Q: What does r2SCAN meta-GGA give for the (11-20) surface of ZrWC (space group P3m1) (7.9 Å film)?
A: The workfunction is 3.3 eV.

Task: estimate the revTPSS result for a (112̄0)-oriented surface of MgHgSeTe (space group P3m1) (slab thickness = 6.7 Å).
Answer: electron affinity χ 4.0 eV

Task: estimate the DFT (PBEsol) result for a (101̄0)-oriented surface of NiAg (space group R3̄m) (slab thickness = 4.7 Å).
Answer: surface energy 1.5 J m-2

In experiments on CdO (Fm-3m), the volume is 12.94 Å³/atom (diffraction).
Q: What does PBEsol+D3(BJ) give for B1 CdO?
A: The volume per atom is 13 Å^3/atom.

Q: What does DFT (PBEsol) give for InGaAl4P6 (space group C222)?
A: The volume per atom is 21 Å^3/atom.

Q: What does rVV10 give for a (110) thin film of Co₂Pd (≈7-Å-thick layer, film plane {100} in the underlying cubic frame, outermost Pd exchanged for Cu)?
A: The DOS near EF (about ±0.2 eV) is 0.939 states/eV per atom, the spin polarization around the Fermi energy is -67.37 % and the maximum spin magnetic moment on a single atom is 1.829 μB.

Task: estimate the DFT (PBEsol) result for Zr incorporated on the Ti sublattice (next to 6 N) in Ti₂CN (space group Pmmm) (8.33% Zr-doped).
Answer: lattice constant a 3.033 Å, unit cell dimension b 4.276 Å, unit-cell parameter c 9.090 Å, mean distance between the dopant and its 6 nearest neighbours 2.188 Å and lattice volume change on a per-atom basis 2.455 %

Q: What does DFT (PBEsol) give for a neutral Pb antisite on the S site in galena (PbS) (54-atom supercell) (remark: doubtful: the moment doesn't fit the electron count, so bands are partly filled on this k-mesh)?
A: The net spin magnetization integrated over the cell is 1 μB and the maximum spin magnetic moment on a single atom is 0.179 μB.

Task: estimate the DFT (PBE) result for a (010)-oriented surface of HfNbN₂ (space group C2/m) (slab thickness = 6.1 Å).
Answer: surface energy 2.3 J m-2

Q: What does r2SCAN meta-GGA give for Mg₆P₂SbAs (space group C2/m) (remark: doubtful: it includes the strain energy of another functional's geometry)?
A: The formation energy is -0.6 eV atom⁻¹.

Task: estimate the r2SCAN+D3(BJ) result for AlIn₃As₂Sb₂ (space group Fmm2) (remark: doubtful: the gap is so narrow that the bands may be inverted).
Answer: conduction-band effective mass 0.03 mₑ

Task: estimate the DFT-LDA result for the (11-20) surface of Ge2SbAuTe5 (space group P3m1) (4.2 Å film).
Answer: electron affinity χ 4.2 eV

Task: estimate the DFT (PBE) result for a (112̄0)-oriented surface of V₂CO (space group R3̄m) (slab thickness = 5.9 Å).
Answer: workfunction 3.9 eV

Q: What does SevenNet-l3i5 (machine-learned potential) give for a (112̄0)-oriented surface of AlBAs₂ (space group R3m) (slab thickness = 16.7 Å)?
A: The surface energy is 0.4 J m-2.

Q: What does r2SCAN meta-GGA give for a (100)-oriented surface of AlGa₂N₃ (space group Imm2) (slab thickness = 7.9 Å)?
A: The nearest-neighbor distance averaged over all atoms is 1.864 Å, the slab thickness between the outermost nuclei is 6.352 Å and the closest atom–atom distance is 1.786 Å.

Task: estimate the DFT (PBEsol) result for Sb incorporated on the Sn sublattice (site 2 of 2) in ordered Sn₀.₂Ge₀.₂Si₀.₆ (space group R3m) (substituted fraction x = 1/6) (remark: doubtful: it relaxed to a cell whose proportions differ from the given one's by over 8%).
Answer: DOS near EF (about ±0.4 eV) 0.149 states/eV per atom

Q: What does rev-vdW-DF2 give for a sheet of CaCl2 (space group R-3m) (2 layers)?
A: The ionization potential (IP) is 8.2 eV.

Experimentally, undoped Li2O (Fm-3m) has a band gap of 8.0 eV (single crystal).
Task: estimate the PBE0 result for a neutral vacancy on the Li sublattice in Li₂O (space group Fm3̄m) (48-atom supercell).
Answer: theoretical widest gap in the density of states around EF 6.668 eV, theoretical energy gap between occupied and unoccupied states 0.000 eV, net spin magnetization integrated over the cell 1 μB and maximum spin magnetic moment on a single atom 0.102 μB

Q: What does r2SCAN meta-GGA give for the (001) surface of gamma-SnF2 (space group P41212) (10.2 Å film)?
A: The electron affinity χ is 2.5 eV.

Q: What does HSE06@PBE give for a sheet of Sn4Se5S3 (space group Cm) (1 layer) (remark: doubtful)?
A: The electron affinity χ is 5.1 eV.

Task: estimate the PBE+D3 result for Hg substituting for Al in MgInAlO4 (space group R3m) (1 in 4) (remark: doubtful: it includes the strain energy of another functional's geometry).
Answer: energy of substitution 8.3 eV

Task: estimate the HSEsol result for a sheet of H2CrO2 (space group Cmc21) (1 layer) (remark: not the ground state).
Answer: theoretical energy gap 2.1 eV

Q: What does DFT (PBE) give for a (100)-oriented surface of ordered Sc₀.₈Al₀.₂N (space group C2/m) (slab thickness = 9.1 Å)?
A: The workfunction is 3.4 eV.

Q: What does DFT (PBEsol) give for O substituting for N (site 2 of 2) in Ti4CN3 (space group Pmmm) (8.33% O)?
A: The lattice constant a is 2.991 Å, the unit cell dimension b is 4.225 Å, the unit-cell parameter c is 5.991 Å, the mean distance between the dopant and its 6 nearest neighbours is 2.192 Å and the lattice volume change on a per-atom basis is 0.286 %.